According to Boltzmann transport at a constant relaxation time (r2SCAN's bands fitted to HSE06's, with spin-orbit coupling), CdSb-type zinc monoarsenide (temperature: 600, bands: hse06, doping: 19) has a thermoelectric power from the band structure alone for 10¹⁹ electrons/cm³ at 600 K of -357 μV/K, an electron inertial (conductivity) effective mass at 600 K for n = 10¹⁹ cm⁻³ of 0.23 m_0, a Nv*K* (n-type, 10¹⁹ cm⁻³, 600 K) of 6.4, a power factor S²σ at optimal electron doping at 600 K for a relaxation time of 10 fs of 36.6 μW/(cm K²), a peak thermoelectric power factor (PF) for electrons along the most favorable axis at 600 K with a constant relaxation time of 10 fs of 42.7 μW/(cm K²) and an n-type power factor anisotropy at 600 K (best-axis peak over worst-axis value at the same doping) of 1.7.
At the r2SCAN+rVV10 level, the (21-32) surface of K3BrCl2 (P-3m1) shows an E_surf of 0.29 J/m^2.
According to r2SCAN meta-GGA, A15 niobium-germanium has a K0 of 184 GPa.
According to r2SCAN meta-GGA, perovskite PbRuO3 (#62) has a heat of formation of -1.13 eV atom⁻¹.
At the r2SCAN meta-GGA level, Ba2CdTeO6 (#148) shows a crystallographic density Dx of 6.91 g cm⁻³, a signed distance to the hull of all other phases (positive above) of -68 meV/atom and a cohesive energy of 4.62 eV atom⁻¹.
At the r2SCAN meta-GGA level, a (110)-oriented Ag2Ga2Se3S surface (#5) shows an E_surf of 0.37 J/m^2.
At the r2SCAN meta-GGA level, HgBeSe2 (I-42d) shows a V/N of 22.4 Å³/atom.
According to r2SCAN meta-GGA, Sr2Ga2O5 (#61) has a K0 of 80 GPa.
At the r2SCAN meta-GGA level, YMg3Ga2 (#191) shows a V/N of 21.7 Å³/atom.
At the the Bethe-Salpeter equation (on r2SCAN's bands) level, zinc molybdate (ZnMoO4) (#13) shows a BSE-calculated electron–hole binding energy of the lowest-lying spin-singlet exciton of 0.406 eV, an exciton singlet–triplet splitting of 127.5 meV, an oscillator strength f of the lowest-energy bright exciton, maximized over light polarization of 1.6 per nm³, a first bright exciton's total oscillator strength of 0.54 per nm³, an energy of the first non-dark singlet exciton relative to the lowest singlet of 0.000 meV and a splitting between the lowest singlet and the lowest bright exciton of 0.000 meV.
At the Boltzmann equation in r2SCAN+U level, Y2MnFeO6 (#14) (temperature: 300, grain: 50) (remark: without scattering by spins) shows an average lattice thermal conductivity at 300 K from the Boltzmann transport equation with r2SCAN+U of 5.84 W/mK, a smallest principal value of the lattice thermal conductivity tensor at 300 K from the Boltzmann transport equation with r²SCAN+U of 5.49 W/mK, a r2SCAN+U Boltzmann-transport phonon thermal conductivity anisotropy factor (highest/lowest direction) at T = 300 K of 1.11 and an orientationally averaged lattice contribution to the thermal conductivity for a crystallite size of 50 nm at 300 K (DFT+U, r2SCAN functional) of 3.5 W/mK.
At the r2SCAN meta-GGA level, NbSn2 (#70) shows a V/N of 22.6 Å³/atom. In the lab, it shows a volume of 22.19 Å³/atom (diffraction).
At the vdW-DF-cx level, MoSn2 (#180) shows a magnetic moment per atom of 0.00 μ_B/atom.
At the r2SCAN meta-GGA level, Sr4Cu2O7 (P21/c) shows a r2SCAN-calculated ε_inf of 6.72.
At the phonons alone in r2SCAN, at 300 K level, Sc6Te2S (P21/c) shows an electron MFP at 300 K from r²SCAN of 2.1 nm.
At the r2SCAN with the gap of HSE06, with independent particles level, magnesium scandium selenide spinel shows an extinction coefficient k of the film at 532 nm of 0.03 and a Re(ñ) of the film at 532 nm of 2.91.
According to r2SCAN meta-GGA, Lu3Au3Sb4 (#220) has an a-axis lattice thermal conductivity at 300 K (r2SCAN, phonon BTE) of 0.96 W/mK, a κL along b at 300 K (r2SCAN, phonon BTE) of 0.96 W/mK, a c-axis lattice thermal conductivity at 300 K from the Boltzmann transport equation with r2SCAN of 0.96 W/mK, a MFP below which phonons contribute 50% of κ_lat at 300 K (r²SCAN, BTE) of 36.8 nm, a direction-averaged phonon thermal conductivity of the isotopically pure crystal at 300 K from the Boltzmann transport equation with r2SCAN of 1.01 W/mK and a relative weight of four-phonon processes in the scattering of heat-conducting phonons at 300 K (r2SCAN Boltzmann transport) of 6.2 %.
According to spin-polarised G0W0@HSE06, CdNi2O4 (#141) (start: HSE06) has a HSE06+G0W0 offset of the lowest empty d level above the conduction band minimum of 0.00 eV.
According to HSE06 hybrid DFT, CdGaAlS4 (#82) has a heat of formation of -0.97 eV atom⁻¹.
At the r2SCAN+rVV10 level, Bi4Te5S (#8) shows a crystallographic density Dx of 7.41 g cm⁻³, a signed distance to the hull of all other phases (positive above) of 30 meV/atom and a cohesive energy of 2.83 eV atom⁻¹.
According to r2SCAN+U, bismuth iron molybdate (Bi3FeMo2O12) (#15) has a crystallographic density Dx of 7.11 g cm⁻³ and a signed distance to the hull of all other phases (positive above) of -4 meV/atom. As measured, Bi3FeMo2O12 (phase not stated) has a density of 7.16 g/cm³ (monoclinic, Fe and Mo ordered, powder X-ray diffraction).
According to Boltzmann equation in r2SCAN, with O's mass set to 22, NdOCl (P4/nmm) (temperature: 300, mass of: O, mass: 22.0) has a wave-like tunneling fraction of the lattice thermal conductivity at 300 K from the Boltzmann transport equation in r2SCAN with the mass of one element altered of 2.41 %, a 4-phonon to total scattering rate ratio τ_4ph⁻¹/τ_tot⁻¹ for heat-carrying modes with one element's mass rescaled (phonon BTE, r2SCAN, 300 K) of 8.5 %, a phonon MFP at 50% κL accumulation at 300 K from the r2SCAN BTE with the atomic mass of one element modified of 12.8 nm, a κph,a (300 K, r2SCAN BTE, modified mass for one atomic species) of 7.18 W/mK, a κl,b (300 K, BTE, r2SCAN, mass substitution on one element) of 7.18 W/mK and a lattice thermal conductivity along the c axis at 300 K (BTE, r2SCAN, one element's mass modified) of 2.04 W/mK.
At the DFT (PBEsol) level, La5GaTe4 (#87) shows an elastic shear modulus of 29 GPa and a Young's modulus of 74 GPa.
At the r2SCAN meta-GGA level, the (01-15) surface of Sc4Zn3Ga (R-3m) shows an E_surf of 1.54 J/m^2.
At the r2SCAN meta-GGA level, a (131)-oriented Y3VO6 surface (#36) (remark: may be polar) shows an E_surf of 1.21 J/m^2.
According to HSE06 hybrid DFT, CaSnO3 (R-3) has a calculated direct band gap of 5.08 eV and a calculated E_gap with SO coupling of 4.80 eV. When CaSnO3 (R-3) is measured, the band gap is 4.4 eV (powder, optical absorption).
According to r2SCAN meta-GGA, Hf2CoCuGe2 (#156) has a T_vis (daylight, 10 nm thick film) of 19 %, a negative of the ratio of the real to the imaginary part of the permittivity at 633 nm of 0.00, a reflectance at 633 nm of 51 %, a reflectance difference between polarizations at 633 nm of 7 points, an average interband ε2 from 800 to 2500 nm of 17.7 and an average C_abs/V of a small sphere in water (λ = 700–1350 nm) of 3.08 μm² per μm³.
According to r2SCANh, HgGaAlSe4 (#82) has a heat of formation of -0.76 eV atom⁻¹.
According to HSE06 hybrid DFT, wurtzite ZnTe (P63mc) has a HSE06 Fermi surface complexity factor for electrons of 1, a HSE06 electron effective mass along the lightest direction of 0.11 m_0, a HSE06 electron effective mass along the heaviest direction of 0.14 m_0, a minimum vertical separation between the two lowest conduction bands near the CBM (HSE06) of 0.06 eV, an assured electron complexity factor (HSE06) of 1 and an assured conduction-band density of states effective mass at the HSE06 level of 0.12 m_0.
According to r2SCAN meta-GGA, the (10-11) surface of Au6Cd8Al (R-3) (remark: perhaps lowered by a distortion) has an E_surf of 0.83 J/m^2.
According to r2SCAN meta-GGA, a (100)-oriented Sc2TiIr5B2 surface (#127) has an E_surf of 2.63 J/m^2.
At the perturbation theory (r2SCAN) level, Ag2ZnIn2S5 (#20) (temperature: 900, bands: hse06, carriers: holes, doping: 19) shows a high-frequency dielectric constant ε∞ used in the AMSET calculation of 6.4.